Calculated properties

AlB3As4 (R3m), at 5 GPa by hybrid DFT (HSE06) → calculated E_gap 0.56 eV
chalcopyrite MgSiAs2, +3% (001) biaxial strain by r²SCAN+D3(BJ) → calculated smallest valence-to-conduction band gap at the same k-point 1.226 eV [measured: unstrained MgSiAs2 (I-42d): band gap 1.83 eV]
Nb5Ag (Cmmm), +3% uniaxial strain along [100] by WC → calculated E_gap 0.00 eV
ScCuSi (Cmcm) by DFT-PBEsol → V/N 15.4 Å³/atom
V2WSi2 (P4/mbm) by rSCAN → D(E) averaged from about 0.2 eV below to about 0.2 eV above EF 0.704 states/eV per atom
Pd2Ni4ZnCd5 (I4/mmm), at 4.5 GPa by PET-OMAD-S (machine-learned potential) (remark: without LO-TO splitting) → highest Γ-point phonon frequency 247 1/cm
monoclinic Ca4MgZnP2As2 (Cm, monoclinic) by DFT (r2SCAN) → hole effective mass mh* harmonically averaged over directions 0.516 m_0, highest zone-center phonon frequency of the computed cell 369.1 1/cm, mixing enthalpy with respect to Cmc21 Ca2MgPAs and Cmc21 Ca2ZnPAs 3.942 meV/atom
Heusler MnRu2Sb by TM → V/N 14.7 Å³/atom
tetragonal Rb2KNbO4 (I-42m, tetragonal) by DFT-PBEsol → bulk modulus 32 GPa
orthorhombic Y2IrSi (Amm2, orthorhombic), uniaxially strained by -1% along [001] by PET-OMat-S (machine-learned potential) → V/N 22.0 Å³/atom
tetragonal SrPdCl4 (I4/mcm, tetragonal) by hybrid DFT (HSE06) → formation energy from the elements -1.66 eV per atom
9R-BaRuO3 (R-3m, rhombohedral), uniaxially strained by -0.8% along [0001] by DFT (r2SCAN) (remark: without LO-TO splitting) → highest Γ-point phonon frequency 644 1/cm [measured: unstrained BaRuO3 (9-layer polytype, R-3m): highest zone-centre phonon 625 cm⁻¹ (single crystal, 300 K, Raman scattering)]
hexagonal LiIBr2 (P6_3/mmc, hexagonal), +2% strain along the [1-100] axis, no transverse cell relaxation by hybrid DFT (HSE06) → calculated smallest valence-to-conduction band gap at the same k-point 1.800 eV
rhombohedral KAg2SbCl6 (R-3, rhombohedral) by DFT-PBEsol → minimum optical phonon frequency ω_min at the Γ point (imaginary modes negative) 29.62 1/cm, average ε∞ 3.472, direction-averaged n(0) 1.863, birefringence n∥ − n⊥ relative to the optic axis -0.338
orthorhombic Ba2AlAu (Amm2, orthorhombic) by MACE-MPA-0 (machine-learned potential) → V/N 35.8 Å³/atom
tetragonal Na2S (P4_2/mnm, tetragonal) by MACE-MPA-0+D3(BJ) (machine-learned potential) → V/N 26.2 Å³/atom [measured: Na2S (Fm-3m): volume 23.39 Å³/atom (diffraction)]
In2ZnSiN4 (Pm) by WC (remark: doubtful: it includes the strain energy of another functional's geometry) → formation energy from the elements -0.29 eV per atom
orthorhombic PrFe2SiGe (Cmcm, orthorhombic) by DFT-PBEsol → formation energy from the elements -0.62 eV per atom
cubic Li2RuIn (F-43m, cubic) by BEEF-vdW → bulk modulus 72 GPa
monoclinic Mg4CuAg3Al4 (P2/m, monoclinic) by DFT-PBEsol → V/N 17.3 Å³/atom
cubic Cu3PTe4 (P-43m, cubic) by hybrid DFT (HSE06) → calculated E_gap 0.00 eV
rhombohedral Sr2AsBr (R-3m, rhombohedral) by WC → formation energy from the elements -1.80 eV per atom
CoBiSe (Pmn21), on the lattice of CoBiTe by DFT (r2SCAN) → minimum optical phonon frequency ω_min at the Γ point (imaginary modes negative) 76.06 1/cm
tetragonal ordered AlAs0.5Sb0.5 (P-4m2, tetragonal), -1.2% (001) biaxial strain by SCAN+rVV10 → ΔE vs. the undeformed cell 2.440 meV/atom, ⟨σ∥⟩ (tension positive) -1.263 GPa